DFT results

We ran r2SCAN on cubic Cu3O4 in Fm-3m, cubic and found that its volume is 12 Å³ per atom. We ran r2SCAN+U on monoclinic CaFeO(AsO4) in C2/c, monoclinic and found that its volume is 12 Å³ per atom. We ran r2SCAN+D4 on triclinic (C6H2O2Cl2)(Cl2) in P-1, triclinic and found that its volume is 15 Å³ per atom. When hexagonal Li12Sr4La in P-6m2, hexagonal is calculated with r2SCAN, the volume is 31 Å³ per atom. When CdBe3Te4 in I-42m is calculated with PBE, the volume is 26 Å³ per atom. We ran r2SCAN on tetragonal Rb2CuF4 in I4/mmm, tetragonal and found that its volume is 17 Å³ per atom. We ran r2SCAN on cubic Ta3GaC in Pm-3m, cubic (spin polarisation off) and found that its volume is 15 Å³ per atom. When orthorhombic NpVB4 in Cmmm, orthorhombic (spin polarisation off) is calculated with r2SCAN, the volume is 10 Å³ per atom. We ran r2SCAN on tetragonal Na2LiVO4 in I-4, tetragonal and found that its volume is 13 Å³ per atom. We ran PBE on trigonal Li2CePb3 in P-3m1, trigonal and found that its volume is 26 Å³ per atom. We ran r2SCAN+U on triclinic Li3NiCoO5 in P-1, triclinic and found that its volume is 8 Å³ per atom. We ran r2SCAN on tetragonal LiNi3H4 in I4/mmm, tetragonal and found that its volume is 6 Å³ per atom. In the lab, CsAgCl2 (Cmcm) shows a volume of 29.84 Å³/atom (diffraction). We ran r2SCAN+rVV10 on monoclinic CsAgCl2 in C2/c, monoclinic and found that its volume is 31 Å³ per atom. We ran r2SCAN on monoclinic Cu3FeSnS5 in Cm, monoclinic and found that its volume is 19 Å³ per atom. Experiment gives KReO4 (I41/a) a volume of 16.92 Å³/atom (diffraction). We ran r2SCAN on scheelite-type potassium tetraoxorhenate(VII) and found that its volume is 17 Å³ per atom. When hexagonal Mn5As4 in P63/mcm, hexagonal is calculated with r2SCAN, the volume is 16 Å³ per atom. When hexagonal Mg2Ni3Bi in P63/mmc, hexagonal is calculated with r2SCAN, the volume is 16 Å³ per atom. When Na3As (P63/mmc) is measured, the volume is 25.17 Å³/atom (diffraction). When Na3As in P63cm is calculated with HSEsol, the volume is 24 Å³ per atom. When trigonal PbTa2S3 in P-3m1, trigonal is calculated with r2SCAN+rVV10, the volume is 20 Å³ per atom. When Li7Sn in Fm-3m is calculated with PBE, the volume is 19 Å³ per atom. We ran r2SCAN on TlIrF6 in R-3m and found that its volume is 16 Å³ per atom. We ran r2SCAN+U on monoclinic Ag3Ni2F7 in C2/m, monoclinic and found that its volume is 14 Å³ per atom. We ran r2SCAN+U on hexagonal Zn2FeInO5 in P63/mmc, hexagonal and found that its volume is 12 Å³ per atom. When orthorhombic Cs2Rb5K2Br9 in Amm2, orthorhombic is calculated with r2SCAN+rVV10, the volume is 45 Å³ per atom.